DFT results

1. WCoGe (tungsten cobalt germanide) in #186: PBEsol energy of formation -0.01 eV per atom
2. O$_4$SeSr in #88, (001)-plane biaxial strain: -2.25%, cell clamped out of plane: LDA energy relative to the unstrained cell 11.13 meV/atom, mean in-plane stress, positive in tension -5.677 GPa
3. Al$_6$As$_5$P in #156, at the lattice parameters of Ga$_6$PAs$_5$: r2SCAN mean distance to the nearest neighbour 2.428 Å, mean distance from the Al site to its 4 nearest neighbours 2.438 Å
4. Ca$_2$FSb in #59: r2SCAN (remark: doubtful) mean electron mass 0.26 electron masses
5. ordered AlP$_{0.2}$As$_{0.4}$Sb$_{0.4}$ in #44: PBEsol (remark: without LO-TO splitting) top optical phonon 399 cm⁻¹
6. SrNiTeO6 in P312, +2.4% biaxial strain in the (0001) plane: HSE06 computed smallest direct gap 3.107 eV
7. intermetallic HfTiLi in #129: PET-OMAD-S (machine-learned potential) volume 18.6 Å³ per atom
8. BeZn$_2$Te$_3$ (beryllium zinc telluride) in #156, at 1.5 GPa: HSEsol (remark: without LO-TO splitting) top optical phonon 493 cm⁻¹
9. BiN2F5 in Immm, +3.6% shear strain between [010] and [100]: HSEsol computed smallest direct gap 4.583 eV
10. intermetallic Mo$_2$PtNi in #65: HSE06 density of states within about 0.2 eV of the Fermi level 0.613 states/eV per atom, mean Fermi velocity 4.885 10⁵ m/s
11. TiIrP (titanium iridium phosphide) in #189: PET-MAD-S 1.6 (machine-learned potential) energy of formation -1.10 eV per atom
12. ordered Rb$_{0.5}$K$_{0.5}$SbS$_2$ in #5: r2SCAN energy of formation -0.88 eV per atom
13. ZnSc$_2$ZrN$_4$ (zinc scandium zirconium nitride) in #82: WC hole mass (harmonic mean over directions) 1.929 m_e
14. Ba$_2$Cl$_2$FH in #115: PBEsol bulk modulus 43 GPa
15. ordered MgScMo$_{0.5}$W$_{0.5}$O$_4$ in #12, under uniaxial strain of -1.5% in the [010] direction: PBEsol (remark: not the ground state; without LO-TO splitting) top optical phonon 664 cm⁻¹
16. Sn2SeS3 in R-3m, +2.4% biaxial strain in the (0001) plane: MACE-MPA-0 (machine-learned potential) volume 25.7 Å³ per atom
17. ordered In$_{0.2}$Ga$_{0.8}$P$_{0.2}$As$_{0.8}$ in #160, at 2 GPa: PET-OMat-S+D3(BJ) (machine-learned potential) lowest optical phonon at the zone centre (negative if imaginary) 30.03 cm⁻¹
18. Fe$_6$GeSi$_2$Sn$_3$ in #71: PBEsol density of states within about 0.4 eV of the Fermi level 0.757 states/eV per atom, shear modulus (Hill average) 30.26 GPa, Young's modulus (Hill average) 86.20 GPa, highest zone-centre vibration of the computed cell 284.6 cm⁻¹, energy of mixing from Fe2SnGe and Fe2SnSi in the Fm-3m structure 4.519 meV/atom, Poisson's ratio (Hill average) 0.424
19. V6AgNi in Pm-3: HSE06 lowest optical phonon at the zone centre (negative if imaginary) -56.86 cm⁻¹
20. ordered CdTe$_{0.75}$Se$_{0.25}$ in #215: bond-order (force field) volume 32.3 Å³ per atom
21. MgAgScTe$_3$ (magnesium silver scandium telluride) in #8: SCAN (remark: doubtful) hole mass (harmonic mean over directions) 0.947 m_e
22. CsIrTe$_2$ (cesium iridium telluride) in #164: PBEsol shear modulus (Hill average) 28.65 GPa, Young's modulus (Hill average) 72.31 GPa, elastic constant C11 105.5 GPa, elastic constant C12 36.08 GPa, elastic constant C13 27.55 GPa
23. AcNa$_2$S$_2$Te$_2$Y in #10: PBEsol (remark: doubtful: the cell and its end members may not have kept one structure) energy of mixing from Na2AcYS4 and Na2AcYTe4 in the P2/m structure 74.31 meV/atom
24. galena (PbS) in Fm-3m: BLYP volume 28.7 Å³ per atom [experiment: volume = 26.06 Å³/atom (250 K, diffraction)]